DFT results

r2SCAN run on Nb2RuMo2Te4 (space group No. 83) finished: volume = 30.9 Å³ per atom
the study of a defect (r²SCAN+rVV10, against HSE06's band edges) run on AlNbTe2I5 (space group No. 12), H_{i} finished: defect's formation energy in mid-gap, under the growth that favours it = 0.72 eV
r2SCAN run on Pt14CuGe (space group P-1), no spin finished: volume = 15.1 Å³ per atom
r2SCAN run on ThGe (space group Cmcm) finished: volume = 27.3 Å³ per atom; vs measured: ThGe (Fm-3m): volume 27.72 Å³/atom (diffraction)
r²SCAN+U run on MnFeVSb2(PO4)6 (space group No. 1) finished: shear modulus = 41 GPa, Young's modulus = 99 GPa
optB86b-vdW run on KLiMgTe2 (space group No. 119) finished: formation energy = -1.06 eV per atom
DD-r²SCANH with spin-orbit coupling run on chalcopyrite BeSiAs2 finished: calculated band gap = 1.69 eV
r2SCAN run on SrCaRu2Al2B (space group No. 107) finished: formation energy = -0.46 eV per atom
r²SCAN+rVV10 run on LaTi2Bi2O2 (space group No. 129) (remark: the magnetic order is undecided) finished: magnetic moment = 0.12 μB per atom
a search for surface states (r²SCAN) run on CdAl2P4H4 (space group No. 82) finished: calculated part of the gap that surface states fill = 0.38 eV, calculated reach of filled surface states into the gap = 0.38 eV, calculated reach of empty surface states into the gap = 0.00 eV
RPBE run on LaIr2B2(111) surface (space group No. 70) finished: adsorption energy of C by RPBE = 2.22 eV
r2SCAN run on NaSrCaNF2(0001) surface (space group No. 156) (remark: may be polar) finished: surface energy = 0.70 J/m²
r²SCAN+rVV10 run on Ti4S9 (space group R-3m) finished: volume = 19.2 Å³ per atom
DD-r²SCANH with spin-orbit coupling run on MgZrS3 (space group No. 148) finished: calculated band gap = 2.66 eV
r2SCAN run on Zr2Si2AsSe (space group No. 129) finished: magnetic moment = 0.00 μB per atom
r2SCAN run on TcSi23O47F (space group P1) (remark: the magnetic order is undecided) finished: magnetic moment = 0.06 μB per atom
r²SCAN+U run on KLaBiSb3O11 (space group No. 195) finished: bulk modulus = 124 GPa
r²SCAN+rVV10 run on InBi (space group Cmcm) finished: formation energy = 0.03 eV per atom
LDA run on InTaO4 (space group Cmmm) finished: bulk modulus = 206 GPa; vs measured: InTaO4 (wolframite, P2/c): bulk modulus 179 GPa
r²SCAN+U run on YBi3O6 (space group No. 206) finished: shear modulus = 15 GPa, Young's modulus = 45 GPa
r²SCAN+rVV10 run on AlTe(20-1) surface (space group No. 12) finished: ionization energy = 5.21 eV
r2SCAN run on Lu3TaO7 (space group No. 1) finished: shear modulus = 83 GPa, Young's modulus = 215 GPa
r²SCAN+rVV10 run on CsScHf3N5 (space group C2/m) finished: formation energy = -1.81 eV per atom
r2SCAN run on Sc3Zr3Ni2 (space group No. 8) finished: shear modulus = 34 GPa, Young's modulus = 91 GPa
r2SCAN run on MoTc2B (space group No. 63) finished: volume = 12.3 Å³ per atom
r2SCAN run on MgVOsIr (space group No. 99) finished: density = 13.40 g/cm³, energy above competing phases = 46 meV/atom, cohesive energy = 5.77 eV/atom, states at Fermi level = 0.52 per eV per atom
r2SCAN run on Ag2O (space group No. 227) finished: magnetic moment = 0.00 μB per atom
r2SCAN run on Ti7O6N2 (space group No. 225) finished: volume = 9.8 Å³ per atom
r²SCANh run on SrCu16In8B7HSe31 (space group No. 1) finished: density = 5.67 g/cm³
r²SCAN+rVV10 run on PbAu7TcSb7F48 (space group P-1) finished: density = 6.08 g/cm³, cohesive energy = 3.58 eV/atom
HSE06 run on Mg3(AsO4)2 (space group No. 64) finished: calculated least direct gap = 5.29 eV, density = 4.17 g/cm³, energy above competing phases = 25 meV/atom
r²SCAN+rVV10 run on Bi3O4Cl (space group No. 13) finished: bulk modulus = 42 GPa